Calculated properties

InGaN₂ [R3̄m, rhombohedral]
functional: HSE06+D3(BJ)-ATM
calculated widest gap near the Fermi level: 1.567 eV
calculated gap between filled and empty levels: 1.567 eV
lab value: In0.5Ga0.5N (alloy, wurtzite, P63mc): band gap = 1.75 eV (film, 295 K, optical absorption)

olivine-type MgAl₂S₄, substitutional mercury impurity at the aluminum site (4-fold site), 1/8 substitution
functional: PBEsol
calculated widest gap near the Fermi level: 2.436 eV
calculated gap between filled and empty levels: 0.000 eV
lab value: MgAl2S4 (Pnma): optical gap = 4.33 eV (at 13 K, by optical absorption, on a single crystal)

CaMgF4 [P4/mmm], Sc substituting for Ca, 1 in 4
functional: vdW-DF2
calculated widest gap near the Fermi level: 6.316 eV
calculated gap between filled and empty levels: 0.000 eV

hexagonal LiO, neutral vacancy on the oxygen sublattice, 32-atom supercell
functional: PBEsol+D3(BJ)
calculated widest gap near the Fermi level: 2.182 eV
calculated gap between filled and empty levels: 2.182 eV
lab value: undoped LiO (P63/mmc): optical gap = 3.0 eV (powder, 295 K, UV/Vis diffuse reflectance)

WMoS3Se [P3m1]
functional: HSE06
remark: doubtful: the step to a band edge, which was taken from another method's bands, may not hold here
calculated widest gap near the Fermi level: 1.284 eV
calculated gap between filled and empty levels: 1.284 eV

BaPbZr2O6 [Amm2]
functional: r2SCAN
calculated widest gap near the Fermi level: 3.850 eV
calculated gap between filled and empty levels: 3.850 eV

GeSb₂S₂Te₂ [R3m, rhombohedral]
functional: r²SCAN+rVV10
calculated widest gap near the Fermi level: 0.714 eV
calculated gap between filled and empty levels: 0.714 eV

Li₂PNO₂ [Cmc2₁, orthorhombic], neutral nitrogen interstitial, 48-atom supercell
functional: HSEsol
calculated widest gap near the Fermi level: 3.585 eV
calculated gap between filled and empty levels: 2.652 eV
net spin moment of the cell: 1 μB
largest spin moment on one atom: 0.208 μB

MgCdTe2 [P3m1], S substituting for Te (site 4 of 6), 1 in 18
functional: HSE06@PBE
calculated widest gap near the Fermi level: 1.743 eV
calculated gap between filled and empty levels: 1.743 eV

BeZn₃S₄ [R3m, rhombohedral], neutral zinc-on-beryllium antisite, 32-atom supercell
functional: PBEsol
calculated widest gap near the Fermi level: 2.495 eV
calculated gap between filled and empty levels: 2.495 eV

Sn₃N₄ [P31c, trigonal]
functional: PBEsol+D3
calculated widest gap near the Fermi level: 0.337 eV
calculated gap between filled and empty levels: 0.337 eV
lab value: Sn3N4 (γ, spinel, Fd-3m): band gap = 1.55 eV

InBF₄ [Pnma, orthorhombic], neutral vacancy on the fluorine sublattice (site 2 of 3), 24-atom supercell
functional: HSE06@PBE
calculated widest gap near the Fermi level: 2.288 eV
calculated gap between filled and empty levels: 1.678 eV
net spin moment of the cell: 1 μB
largest spin moment on one atom: 0.123 μB

HfNiGe [I-4m2], neutral Hf vacancy, under +2% of biaxial strain in the (001) plane (on the ordered crystal's own axes), 24-atom cell
functional: PBEsol
remark: doubtful: the moment doesn't fit the electron count, so bands are partly filled on this k-mesh
calculated widest gap near the Fermi level: 0.257 eV
calculated gap between filled and empty levels: 0.000 eV

WMoS₂Se₂ [Pm, monoclinic], substitutional arsenic impurity at the selenium site (site 1 of 4), 1/8 substitution
functional: PBE+D3(BJ)
calculated widest gap near the Fermi level: 0.451 eV
calculated gap between filled and empty levels: 0.000 eV
lab value: WMoS2Se2 (alloy, P63/mmc): optical gap = 1.74 eV (nanostructure, UV-Vis absorbance)

rock-salt BaS [Fm3̄m, cubic], neutral oxygen interstitial defect, 32-atom supercell
functional: r²SCANh
calculated widest gap near the Fermi level: 3.201 eV
calculated gap between filled and empty levels: 3.201 eV
lab value: undoped BaS (Fm-3m): band gap = 4.0 eV

C, substitutional arsenic dopant in a sheet, 1/32 substitution
functional: PBEsol
calculated widest gap near the Fermi level: 0.394 eV
calculated gap between filled and empty levels: 0.000 eV

ZrTiO₄ [Pmc2₁, orthorhombic]
functional: LDA
calculated widest gap near the Fermi level: 2.647 eV
calculated gap between filled and empty levels: 2.647 eV
lab value: ZrTiO4 (alloy, Pbcn): band gap = 3.65 eV (diffuse reflectance at room temperature)

NaBeSb [P6₃/mmc, hexagonal], substitutional gallium impurity at the beryllium site, -1.6% biaxial strain in the (0001) plane, 1/8 doping
functional: HSE06
remark: doubtful
calculated widest gap near the Fermi level: 0.911 eV
net spin moment of the cell: 0.005 μB
largest spin moment on one atom: 0.000 μB

NaCuO2 [C2/m], Mg substituting for Na, 1 in 12
functional: rev-vdW-DF2
calculated widest gap near the Fermi level: 0.587 eV
calculated gap between filled and empty levels: 0.000 eV

PbB2SnO6 [R-3], neutral B vacancy, 40-atom cell
functional: PBE
calculated widest gap near the Fermi level: 2.880 eV
calculated gap between filled and empty levels: 0.000 eV

Li₃AsO₄ [Pmn2₁, orthorhombic], neutral vacancy on the oxygen sublattice (site 1 of 3), 32-atom supercell
functional: PBEsol
calculated widest gap near the Fermi level: 3.428 eV
calculated gap between filled and empty levels: 3.428 eV

Mg4GeSiO8 [P3m1]
functional: PBE
calculated widest gap near the Fermi level: 3.824 eV
calculated gap between filled and empty levels: 3.824 eV

ZnS [I4̄m2, tetragonal], neutral vacancy on the sulfur sublattice, biaxially strained by -1% in the (001) plane, cell of 32 atoms
functional: PBEsol
calculated widest gap near the Fermi level: 2.255 eV
calculated gap between filled and empty levels: 2.255 eV
lab value: undoped ZnS (phase not stated): band gap = 3.54 eV (298 K)

ReSTe [I4̄m2, tetragonal]
functional: HSEsol
calculated widest gap near the Fermi level: 0.565 eV
calculated gap between filled and empty levels: 0.565 eV

MgCr₂S₄ [Fd3̄m, cubic], substitutional palladium impurity at the chromium site, Pd doping level: 12.5%
functional: LAK
remark: doubtful
calculated widest gap near the Fermi level: 0.567 eV

Sr₂PH [P3m1, trigonal]
functional: PBEsol
calculated widest gap near the Fermi level: 1.507 eV
calculated gap between filled and empty levels: 1.507 eV

ScAlN₂ [R3̄m, rhombohedral]
functional: PBEsol
calculated widest gap near the Fermi level: 0.692 eV
calculated gap between filled and empty levels: 0.692 eV

moissanite-6H (SiC), substitutional boron impurity at the carbon site (site 1 of 3), 1/24 substitution
functional: PBEsol
calculated widest gap near the Fermi level: 1.236 eV
calculated gap between filled and empty levels: 0.000 eV
lab value: undoped SiC (6H, P63mc): band gap = 3.0 eV (indirect)

B2PN [P-4m2], Si substituting for N, 1 in 8
functional: PBE
calculated widest gap near the Fermi level: 0.431 eV
calculated gap between filled and empty levels: 0.000 eV

Al4TaNb3O16 [Immm], neutral Al vacancy (site 2 of 2), 24-atom cell
functional: PBEsol
remark: doubtful: the moment doesn't fit the electron count, so bands are partly filled on this k-mesh
calculated widest gap near the Fermi level: 1.788 eV
calculated gap between filled and empty levels: 0.000 eV

WSSe [P6̄m2, hexagonal]
functional: PBE0@PBE
calculated widest gap near the Fermi level: 1.836 eV
calculated gap between filled and empty levels: 1.836 eV
lab value: WSSe (P3m1): optical gap = 1.9 eV (film, 1 layer, 0 K, photoluminescence)

Mg3HgSTe3 [P3m1], neutral O interstitial, 32-atom cell
functional: HSE06@PBE
calculated widest gap near the Fermi level: 1.697 eV
calculated gap between filled and empty levels: 1.697 eV